- HfTaNbAl9 (space group Fmm2): r²SCAN total EPC strength λ 0.170, electronic mean free path at T = 300 K 15.26 nm
- hcp Ti, +1.5% biaxial strain in the (10-10) plane: GGA-PBEsol total EPC strength λ 0.652, electronic mean free path at T = 300 K 2.454 nm; vs measured: unstrained Ti (P63/mmc): electron–phonon coupling constant 0.38 (by McMillan's formula, from Tc and Debye temperature, mu* = 0.13)
- Zr4CN3 (space group Pmmm): r²SCAN total EPC strength λ 0.653, electronic mean free path at T = 300 K 6.125 nm
- V3Ru (space group Pm-3n): r²SCAN total EPC strength λ 0.529, electronic mean free path at T = 300 K 3.368 nm
- α-VIr (space group Cmmm): r²SCAN total EPC strength λ 0.195, electronic mean free path at T = 300 K 13.20 nm
- Mo3Nb (space group Cmcm): r²SCAN total EPC strength λ 0.278, electronic mean free path at T = 300 K 17.49 nm
- TiNb2C2 (space group Immm): r²SCAN total EPC strength λ 0.407, electronic mean free path at T = 300 K 5.739 nm
- Cu6SnSb (space group Fm-3m), on the lattice of Rh6SnSb: r²SCAN total EPC strength λ 0.478, electronic mean free path at T = 300 K 8.739 nm
- WTi3N4 (space group Cmm2): r²SCAN (remark: doubtful) total EPC strength λ 0.316, electronic mean free path at T = 300 K 4.949 nm
- orthorhombic WP, +2% uniaxial strain along [100]: r²SCAN total EPC strength λ 0.499, electronic mean free path at T = 300 K 4.527 nm; vs measured: unstrained WP (Pnma): electron–phonon coupling constant 0.453 (single crystal, by McMillan's formula, McMillan formula)
- RuRh (space group Pmmn): GGA-PBEsol total EPC strength λ 0.522, electronic mean free path at T = 300 K 5.807 nm
- TaMoAsP (space group Imm2): r²SCAN total EPC strength λ 0.303, electronic mean free path at T = 300 K 8.667 nm
- TaVW2 (space group Imm2), on the lattice of TaNbW2: r²SCAN total EPC strength λ 0.493, electronic mean free path at T = 300 K 6.686 nm
- ZrNiCu4 (space group F-43m), on the lattice of ZrAuCu4: r²SCAN total EPC strength λ 0.151, electronic mean free path at T = 300 K 10.99 nm
- Sr2MgIn3 (space group Cm): r²SCAN total EPC strength λ 0.299, electronic mean free path at T = 300 K 8.220 nm
- WC-type NbN (space group P-6m2), -3% biaxial strain in the (10-10) plane: GGA-PBEsol total EPC strength λ 0.112, electronic mean free path at T = 300 K 23.96 nm; vs measured: unstrained NbN (Fm-3m): electron–phonon coupling constant 0.906 (by McMillan's formula)
- NbO (space group Pm-3m), at 7.5 GPa: GGA-PBEsol total EPC strength λ 0.451, electronic mean free path at T = 300 K 9.785 nm
- Ti5Al (space group Cmmm): r²SCAN (remark: doubtful) total EPC strength λ 0.797, electronic mean free path at T = 300 K 1.495 nm
- TaWMo2As4 (space group Pmm2), on the lattice of TaWMo2P4: GGA-PBEsol total EPC strength λ 0.261, electronic mean free path at T = 300 K 8.809 nm
- vacancy-ordered double perovskite Rb2WCl6 (space group Fm-3m): GGA-PBEsol (remark: doubtful) total EPC strength λ 0.185, electronic mean free path at T = 300 K 3.252 nm
- La2AuSi3 (space group P-6m2): r²SCAN (remark: doubtful) total EPC strength λ 0.667
- RhCu3 (space group Pmm2): r²SCAN total EPC strength λ 0.283, electronic mean free path at T = 300 K 9.357 nm
- CaAuAg (space group Imma), on the lattice of CaRhAg: GGA-PBEsol total EPC strength λ 0.312, electronic mean free path at T = 300 K 9.449 nm
- TiSi4TaC6 (space group P3m1), +2.4% biaxial strain in the (10-10) plane: GGA-PBEsol (remark: doubtful) total EPC strength λ 0.569, electronic mean free path at T = 300 K 3.009 nm
- ordered Ba0.5Ca0.5 (space group Fd-3m): r²SCAN (remark: doubtful: two programs disagree under PBEsol) total EPC strength λ 0.203
- V3WSi2 (space group Fmm2), on the lattice of Ta3WSi2: r²SCAN (remark: doubtful) total EPC strength λ 1.079, electronic mean free path at T = 300 K 1.175 nm
- YN2 (space group C2/c): r²SCAN total EPC strength λ 0.734, electronic mean free path at T = 300 K 3.164 nm
- Ti2PtAl3 (space group Cmmm): r²SCAN total EPC strength λ 0.303, electronic mean free path at T = 300 K 6.119 nm
- AgAl6 (space group C2/m), on the lattice of CuAl6: r²SCAN total EPC strength λ 0.359, electronic mean free path at T = 300 K 17.58 nm
- ordered W0.5Mo0.5Pt (space group Pmmm), on the lattice of WMoRh2: GGA-PBEsol total EPC strength λ 0.823, electronic mean free path at T = 300 K 3.308 nm
- Zr2CN (space group Pmmn), on the lattice of Nb2CN: r²SCAN total EPC strength λ 0.334, electronic mean free path at T = 300 K 15.61 nm
- TaNbVSi6 (space group P2): r²SCAN total EPC strength λ 0.367, electronic mean free path at T = 300 K 6.701 nm